First-principles data

- Zr$_{31}$SbO$_{64}$ [I$\bar{4}$m2]: DFT-r2SCAN E$_f$ -3.63 eV/atom
- WZ AlAs: DFT-HSE06 mean atomic volume 22.9 Å³ per atom; vs measured: AlAs (F-43m): volume 22.67 Å³/atom (diffraction)
- CaSn$_2$O$_4$ [Imma], (011) slab: DFT-r2SCAN H adsorption energy at an anion site 0.43 eV
- Fe$_6$GaSb$_3$ [P4/mmm]: DFT-r2SCAN (remark: the magnetic order is undecided) maximum local magnetic moment 3.02 μ_B, μ_0M_s 0.00 T, absolute spin polarisation at the Fermi level 0.00 %, magnetic energy difference ΔE = E$_{other}$ − E$_{FM}$ (lowest-energy other order) -1 meV per magnetic atom